When ZnInGeAs3 (Cm) is calculated with HSE06 (remark: doubtful), the theoretical minimum direct band gap is 0.297 eV. We ran mTASK on K4Na2AsBi (P-6m2) and found that its theoretical energy band gap is 2.44 eV. We ran rev-vdW-DF2 on Nb3SnS5Se3 (P3m1) (at 2 GPa) and found that its mean density of states in a window of roughly ±0.4 eV centred on EF is 0.497 states/eV per atom. We ran optB88-vdW on Pd₂CuSn (P4/mmm, No. 123) and found that its mean density of states in a window of roughly ±0.2 eV centred on EF is 0.434 states/eV per atom, its average Fermi velocity is 6.322 10⁵ m/s, its VRH shear modulus G is 41.36 GPa, its Young's modulus E in the Hill approximation is 113.0 GPa, its elastic stiffness constant C11 is 178.4 GPa and its elastic stiffness constant C12 is 114.9 GPa. When Pb2CdS2Se (Immm) is calculated with PBEsol, the E − E(Imm2 ordering) is 4.274 meV/atom. We ran BEEF-vdW on Th₂NiSnN₂As₂ (P4̄m2, No. 115) and found that its mean density of states in a window of roughly ±0.2 eV centred on EF is 0.214 states/eV per atom. When Sc₃Zr₂Co₂ (C2/m, No. 12) is calculated with PBEsol, the average volume per atom is 18.7 Å³ per atom. We ran PET-OMat-S (machine-learned potential) on Mg2ScAg (I4/mmm) (remark: without LO-TO splitting) and found that its ω_max(Γ) is 236 cm⁻¹. When Cs₂TeCl₄I₂ (I4/m, No. 87) is calculated with WC, the theoretical energy band gap is 1.67 eV. We ran HSE06 on Fe₈Li₃ZnGe₄ (I4/mmm, No. 139) (remark: doubtful: the cell isn't fully relaxed) and found that its formation enthalpy is 0.14 eV per atom. When tetragonal CHN (at 4 GPa) is calculated with r2SCAN+rVV10 (remark: doubtful), the mh* (harmonic average over directions) is 1.835 m₀. We ran PBEsol on Ge₃SeTe₂ (I4/mmm, No. 139) and found that its VRH shear modulus G is 45.10 GPa, its Young's modulus E in the Hill approximation is 107.8 GPa, its elastic stiffness constant C11 is 115.6 GPa, its elastic stiffness constant C12 is 58.56 GPa, its elastic stiffness constant C13 is 1.32 GPa and its elastic stiffness constant C33 is 176.0 GPa. When Cu₄MnTe₄ (I4̄2m, No. 121) is calculated with HSE06, the mean density of states in a window of roughly ±0.2 eV centred on EF is 0.386 states/eV per atom, the degree of spin polarisation around EF is 27.27 % and the largest atomic spin magnetic moment is 4.387 μB. We ran r2SCAN on PdNi₂Si₂ (I4/mmm, No. 139) (at 4 GPa) and found that its mean density of states in a window of roughly ±0.2 eV centred on EF is 0.573 states/eV per atom. When Ti (Fm-3m) is calculated with GFN1-xTB (tight binding), the VRH shear modulus G is 60.70 GPa, the Young's modulus E in the Hill approximation is 160.7 GPa, the elastic stiffness constant C11 is 220.3 GPa, the elastic stiffness constant C12 is 117.5 GPa, the elastic stiffness constant C44 is 67.86 GPa and the Poisson's ratio νH in the Hill approximation is 0.324. In experiments on Ti (P63/mmc), the Young's modulus is 116 GPa (ultrasonic pulse-echo). In experiments on Ti (phase not stated), the shear modulus is 44 GPa (298 K, from measured Young's modulus and Poisson's ratio, impulse excitation). In experiments on Ti (α hcp, P63/mmc), the Poisson's ratio is 0.32. We ran PBEsol on ZrHfCu (P4/mmm, No. 123) and found that its average volume per atom is 18.4 Å³ per atom. When PbHgZn₂Te₄ (P3m1, No. 156) is calculated with r2SCAN, the CBM effective mass is 0.47 m₀. When Ni₂AgSn₆ (C2/m, No. 12) (+1.5% biaxial strain in the (001) plane, other dimensions held) is calculated with PBEsol, the mean density of states in a window of roughly ±0.2 eV centred on EF is 0.446 states/eV per atom, the strain energy is 3.828 meV/atom and the average in-plane normal stress (+ tensile, − compressive) is 1.871 GPa. We ran r2SCAN on LaHfP₂ (R3̄m, No. 166) and found that its formation enthalpy is -1.61 eV per atom. When HfTa₂Co₃Zn₆ (Cmm2, No. 35) is calculated with PET-OMat-S (machine-learned potential) (remark: without LO-TO splitting), the ω_max(Γ) is 209 cm⁻¹. When Ba₂Pd₃P₃ (Immm, No. 71) is calculated with PBEsol, the Debye temperature from elastic wave velocities is 302.6 K. When Cu₂Te (Cmcm, No. 63) is calculated with rVV10, the mean density of states in a window of roughly ±0.2 eV centred on EF is 0.460 states/eV per atom. We ran PBEsol on TiCu4 (I4/m) and found that its formation enthalpy is -0.09 eV per atom. When TiCu4 (Pnma) is measured, the formation enthalpy is -27.65 kJ/mol (calorimetry). We ran HSE06 on CoCu₃ (Pm3̄m, No. 221) and found that its net magnetization is 0.50 μ_B/atom. When TaCrIr₆ (P4/mmm, No. 123) is calculated with PBEsol, the lowest q = 0 optical phonon frequency ν_opt (minus sign if imaginary) is 117.8 cm⁻¹. We ran LDA on C₁₈H₁₀Cl₂ (P1̄, No. 2) (at 6 GPa) and found that its theoretical energy band gap is 0.67 eV. We ran rev-vdW-DF2 on GeP₂O₆F₂ (P3̄, No. 147) and found that its theoretical energy band gap is 4.87 eV. We ran PET-OMat-S (machine-learned potential) on Li₂CdSiTe₄ (I4̄2m, No. 121) (-0.75% uniaxial strain along [001]) and found that its strain energy is 0.146 meV/atom and its uniaxial stress σ (positive in tension) is -0.203 GPa. When BaAu2 (P6/mmm) is calculated with SOGGA11, the mean density of states in a window of roughly ±0.2 eV centred on EF is 0.356 states/eV per atom, the VRH shear modulus G is 15.39 GPa, the Young's modulus E in the Hill approximation is 40.49 GPa, the elastic stiffness constant C11 is 74.75 GPa, the elastic stiffness constant C12 is 48.74 GPa and the elastic stiffness constant C13 is 20.93 GPa. When anatase-type ZrO₂ (I4₁/amd, No. 141) is calculated with LDA, the theoretical minimum direct band gap is 4.078 eV. Experimentally, ZrO2 (monoclinic, P21/c) has a smallest direct gap of 5.3 eV (electron energy loss spectroscopy). We ran r2SCAN on Mg3SnSe2Te2 (R3m) (-1.2% biaxial strain in the (11-20) plane) and found that its c-axis length is 40.34 Å, its ρ is 5.090 g/cm3, its mean nearest-neighbor separation is 2.838 Å, its shortest Te–X distance (X in the first shell) is 2.892 Å, its d_max from Te to its first coordination shell is 3.105 Å and its ε⊥ (normal to the (112̄0) plane) is 0.923 %. When SrCuSe2 (P4/mmm) is calculated with SevenNet-0 (machine-learned potential) (remark: without LO-TO splitting), the ω_max(Γ) is 151 cm⁻¹.